First-principles data

magnesium nickel oxide (Mg8Ni5O16) (space group Pmmm, no. 47) by hybrid DFT (HSE06) -> formation energy -2.03 eV/atom
sodium aluminum tin phosphide (NaAlSnP2) (space group P3m1, no. 156) by r²SCAN+rVV10 -> formation energy -0.49 eV/atom
SnSi7 (space group P-43m) by DFT (r2SCAN) -> formation energy 0.08 eV/atom
TmPt (space group P63/mmc) by DFT (r2SCAN) -> formation energy -1.41 eV/atom; vs experiment: TmPt (Pnma): formation enthalpy -242 kJ/mol (powder, direct synthesis calorimetry)
rubidium scandium fluoride (RbScF4) (space group Pmmn, no. 59) by DFT (r2SCAN) -> formation energy -3.89 eV/atom
Cs2Pt(TeO3)Cl2 (space group P-1) by r²SCAN+rVV10 -> formation energy -1.39 eV/atom
LuCoSi (space group Pnma) by DFT (r2SCAN) -> formation energy -0.71 eV/atom
Ti3Pt7Cu4 (space group Cmmm) by DFT (r2SCAN) -> formation energy -0.65 eV/atom
FGe8Mn8Pd15 (space group F-43m, no. 216) by DFT (r2SCAN) -> formation energy -0.49 eV/atom
C2Ca3O10U (space group P21/c, no. 14) by hybrid DFT (HSE06) -> formation energy -2.71 eV/atom
AlSbSe2Zn2 (space group Imm2, no. 44) by DFT (r2SCAN) -> formation energy -0.64 eV/atom
Ba4F2Fe3GaLa2O12 (space group P4mm, no. 99) by r²SCAN+U -> formation energy -2.87 eV/atom
zirconium carbide (Zr11C8) (space group C2/m, no. 12), spin polarization neglected by DFT (r2SCAN) -> formation energy -0.89 eV/atom
ZrCo4Sn intermetallic (space group F-43m, no. 216) by DFT (r2SCAN) -> formation energy -0.16 eV/atom
yttrium palladium sulfide (YPd3S4) (space group Pm-3n, no. 223) by DFT (r2SCAN) -> formation energy -1.05 eV/atom
Be12CN6O (space group R-3, no. 148) by DFT (r2SCAN) -> formation energy -0.98 eV/atom
Se4SnTe8Zn11 (space group P1, no. 1) by r²SCAN+rVV10 -> formation energy -0.55 eV/atom
Ba31O30(OH)Br (space group C2) by DFT (r2SCAN) -> formation energy -2.70 eV/atom
Sr2Zr3N5 (space group R-3m) by DFT (r2SCAN) -> formation energy -1.65 eV/atom
K2O8RbTa (space group I-42m, no. 121) by r²SCAN+rVV10 -> formation energy -1.61 eV/atom
cesium tantalum vanadium nitride (Cs2TaVN4) (space group F-43m, no. 216) by DFT (r2SCAN) -> formation energy -1.03 eV/atom
praseodymium protactinium oxide (PrPaO4) (space group Pbcm, no. 57) by DFT (r2SCAN) -> formation energy -3.76 eV/atom
Ba3NTe (space group P63/mmc) by DFT (r2SCAN) -> formation energy -1.11 eV/atom
alpha-Ga2O3 by r²SCAN+rVV10 -> formation energy -2.12 eV/atom; vs experiment: Ga2O3 (β, monoclinic, C2/m): formation enthalpy -1089.1 kJ/mol, or -2.2576 eV/atom
AsCo3GaSiTa3 (space group C222, no. 21) by DFT (r2SCAN) -> formation energy -0.51 eV/atom
copper ruthenium oxide (CuRuO2) (space group R-3m, no. 166) by DFT (LDA) -> formation energy -0.83 eV/atom
MgBe2SeS2 (space group Imm2) by r²SCAN+rVV10 -> formation energy -1.22 eV/atom
HfRh intermetallic (space group Pmma, no. 51) by DFT (r2SCAN) -> formation energy -0.88 eV/atom; vs experiment: HfRh (phase not stated): formation enthalpy -191.6 kJ/mol (calorimeter at 1400 K, high-temperature mixing calorimetry)
K4Te2S (space group P42/mcm) by DFT (r2SCAN) -> formation energy -1.05 eV/atom
CsCu3Ge3Sc12Te12 (space group P-62m, no. 189) by DFT (r2SCAN) -> formation energy -1.21 eV/atom
C8N30Si8Zr29 (space group P-3m1, no. 164) by DFT (r2SCAN) -> formation energy -1.57 eV/atom
CdPd7BrF15 (space group P1) by r²SCAN0 -> formation energy -1.66 eV/atom